Simulation summary

Compound  Symmetry  Theory  Result  lab value
ZnPd₁₄Hf  P4/mmm  r2SCAN  ΔE_f -0.32 eV per atom  -
AuCo₃Si₆  R3̄m  r2SCAN  average Bader volume of Co 13.0 Å^3; average Bader volume of Au 21.8 Å^3; average Bader volume of Si 12.3 Å^3  -
Cr₂Zr₂Ge₂C  C2/m  r2SCAN  V_zz at the Zr nucleus 3.57 ×10²¹ V/m²; Zr quadrupolar asymmetry parameter η_Q 0.92; absolute value of eQV_zz/h at the zirconium nucleus 15.2 MHz; Zr NQR frequency ν_NQR (highest line) 4.07 MHz; V_zz at the Cr nucleus 4.32 ×10²¹ V/m²; Cr quadrupolar asymmetry parameter η_Q 0.86  -
SnNiF₆  C2/m  r2SCAN+U  mean atomic volume 14.0 Å³/atom  SnNiF6 (R-3): volume 13.18 Å³/atom (diffraction)
IrAg₂SrCl₈  P2/m  r2SCAN+rVV10  calculated E_g^SOC 0.05 eV  -
HfRb₂SeS₂  Cmcm  r2SCAN+rVV10  c-axis hole effective mass 0.61 m₀; m_h* along b 0.67 m₀; m_h* (∥ a) 14 m₀  -
ordered Cs₀.₂₅Na₀.₇₅I  Cmmm  r2SCAN+rVV10  mean atomic volume 38.9 Å³/atom  -
MoZrMgO₆  P4₂nm  r2SCAN shifted to the HSE06 gap  n(E ⊥ c) at 589 nm 2.43; n_c(589 nm) 2.50  -